Computed values

Crystal, Space group, System, Method, Remark, Ionization energy [eV], experimental value
B₄C₂SSe, -, two-dimensional (2D) nanosheet, DFT (PBE), doubtful, 4.13, -
MgCd2SeTe2, P3m1, "(11-20) surface, 9.1 Å film", DFT (LDA), -, 5.76, -
rutile CrO2, P42/mnm, "(001) surface, 5.8 Å film", DFT (PBEsol), -, 6.14, -
Sb4Se3Te3, C2/m, "sheet, 2 layers", DFT (LDA), -, 5.16, -
BGaInP₃, "P3m1, No. 156", "(112̄0) face, 3.7 Å slab", PBE+D3, -, 5.50, -
PtS₄Se₂Sn₂, -, "P substituting for Se (PSe) in a sheet, on 1 of 6 sublattice sites", RPBE, -, 5.97, -
Mg3Zn2O5, Immm, "(001) surface, 15.0 Å film", PBE0@PBE, -, 6.10, -
Pt₂S₂Se₄Sn, "C2, No. 5", "two-dimensional (2D) nanosheet, layer count 2", DFT (r2SCAN), -, 6.03, -
zinc-blende GaP, -, "(110) face, 7.7 Å slab", DFT (r2SCAN), -, 5.64, ionisation energy = 6.01 eV ((110) face)
AlInN₃Sc, "P3m1, No. 156", "(112̄0) face, 9.4 Å slab", HSE03, -, 4.65, -
chalcopyrite CuInSe2, I-42d, "(110) surface, 4.1 Å film", HSEsol, -, 5.96, "CuInSe2 (I-42d): ionisation energy = 5.65 eV (single crystal, (011) face, photoelectron spectroscopy)"
A-type Lu₂O₃, -, "(0001) face, 11.4 Å slab", DFT (PBEsol), -, 6.46, -
InGaAlP3, P3m1, "(11-20) surface, 8.0 Å film", PBE0@PBE, -, 6.26, -
Se₃TeW₂, "C2/m, No. 12", "two-dimensional (2D) nanosheet, 1 ML", r2SCAN+D3(BJ), doubtful, 4.92, -
BiO₄Sb, "Cmmm, No. 65", "(010) face, 7.4 Å slab", DFT (PBE), -, 6.15, -
zinc-blende AsGa, -, "(110) face, 10.2 Å slab", HSE06@PBE, -, 5.28, "ionisation energy = 5.4 eV (single crystal, (110) face, cleaved surface, photoelectric yield spectra)"
GeHg₂O₄, "Fddd, No. 70", "two-dimensional (2D) nanosheet, 1 ML", HSE06@PBE, -, 8.21, -
MoTe₄W, "Cm, No. 8", "two-dimensional (2D) nanosheet, 1 ML", PBE0@PBE, -, 5.25, -
HgMgS₃Zn, "P3m1, No. 156", "(112̄0) face, 6.0 Å slab", HSE06@PBE, -, 6.62, -
Al₃As₄In, "Cm, No. 8", "(010) face, 8.2 Å slab", DFT (PBE), -, 5.17, -
rock-salt BaS, -, "(110) face, 11.2 Å slab", DFT (PBE), -, 3.57, "BaS (cubic, Fm-3m): ionisation energy = 4.9 eV (298 K, photoelectric threshold)"
Na2ZnGeO4, C2221, "(010) surface, 7.7 Å film", PBEsol+D3, -, 4.91, -
Ga3AsSb2, P3m1, "(11-20) surface, 8.5 Å film", DFT (PBE), -, 4.62, -
Al₅As₃InP₃, "Cm, No. 8", "(010) face, 12.0 Å slab", DFT (PBEsol), -, 5.41, -